First-principles data

Cu2HgSnS4 [I-42m]; DFT-PBEsol; volume per atom: 20.9 Å3/atom
Hg6S2Se3Te [No. 156]; Stillinger-Weber (force field); volume per atom: 27.9 Å3/atom
La2ScAlO6 [No. 123], external pressure of 4 GPa; CHGNet 0.3.0 (machine-learned potential); volume per atom: 12.0 Å3/atom
KBiF4 [No. 166]; DFT (LDA); volume per atom: 16.1 Å3/atom
manganese dibromide [No. 12]; rev-vdW-DF2; volume per atom: 26.2 Å3/atom
AlIn2Ga3N6 [Cm], +1% uniaxial strain along [100]; DFT (LDA); volume per atom: 12.4 Å3/atom
B2 NiGa; DFT-PBEsol; volume per atom: 11.9 Å3/atom; vs lab value: volume 12.02 Å³/atom (diffraction)
ordered NiGe0.25Si0.75 [No. 146], (11-20) plane strained biaxially by -0.5%; DFT-r2SCAN; volume per atom: 11.5 Å3/atom
ZrSnO4 [Cmmm]; DFT-PBEsol; volume per atom: 12.5 Å3/atom
Na2Mn3Te3O16 [C2]; PBE+U; volume per atom: 11.8 Å3/atom
RuPdNi2Si4 [No. 6]; DFT (LDA); volume per atom: 12.6 Å3/atom
MoSTe [Cm], +4.5% uniaxial strain along [001]; DFT (LDA); volume per atom: 21.7 Å3/atom
Bi2SbTe3 [No. 156]; PBE+rVV10L; volume per atom: 34.0 Å3/atom
La2ScLuO6 [No. 6]; CHGNet 0.3.0 (machine-learned potential); volume per atom: 14.8 Å3/atom
Ag3In3SnSb [Pmm2], +2.4% uniaxial strain along [010]; DFT-PBEsol; volume per atom: 23.2 Å3/atom
TiWIrCu [No. 99]; DFT-PBEsol; volume per atom: 14.2 Å3/atom
SnPbGe2 [R3m]; vdW-DF2; volume per atom: 35.8 Å3/atom
Ti2ZnSn [No. 47]; DFT-PBE; volume per atom: 17.6 Å3/atom
LiCuCl2 [No. 166], external pressure of 6 GPa; DFT-r2SCAN; volume per atom: 15.0 Å3/atom
Sr2NbTiO6 [No. 123]; PW91; volume per atom: 12.8 Å3/atom
KSnO3 [No. 99]; DFT-PBEsol; volume per atom: 16.6 Å3/atom
Ag2YPS4 [C2/m]; DFT-PBEsol; volume per atom: 18.4 Å3/atom
vacancy-ordered double perovskite Cs2WCl6 [Fm-3m]; AM05; volume per atom: 31.7 Å3/atom; vs lab value: volume 29.87 Å³/atom (293 K, diffraction)
ordered Zr0.2Ti0.8N [No. 87], uniaxially strained by -1.5% along [100]; GFN1-xTB (tight binding); volume per atom: 9.3 Å3/atom